MoAs in P63/mmc, #194
functional: DFT-PBE
density: 8.670 g/cm³
mean distance to the nearest neighbour: 2.565 Å
lattice constant a: 3.346 Å
lattice constant c: 6.749 Å
mean distance from the As site to its 6 nearest neighbours: 2.565 Å

Mg7Ni8Al3 in C2/m, #12
functional: DFT-PBE
formation energy: -0.30 eV/atom

SiO2 in P3121
functional: GLLB-SC
theoretical smallest direct gap: 10.20 eV
experimental value: SiO2 (P42/mnm): optical gap 8.75 eV (single crystal, 290 K, optical absorption threshold)

PtIr3SiGe3 in Pm, #6
functional: DFT (LDA)
density of states within about 0.2 eV of the Fermi level: 0.302 states/eV per atom

CoFe in Cmmm, #65, at 8 GPa
functional: DFT-PBEsol
net magnetic moment: 2.10 μB/atom
experimental value: CoFe (Pm-3m) at ambient pressure: saturation moment per atom 2.5 μB (0 K)

L10 NiCu in P4/mmm, #123, +0.5% uniaxial strain along [110]
functional: optB88-vdW
volume: 11.3 Å³/atom

In3As2Sb in P3m1, #156
functional: DFT-r2SCAN
remark: doubtful: it includes the strain energy of another functional's geometry
formation energy: -0.32 eV/atom

Hg2TiSe4 in I-4, #82
functional: DFT-PBEsol
volume: 26.6 Å³/atom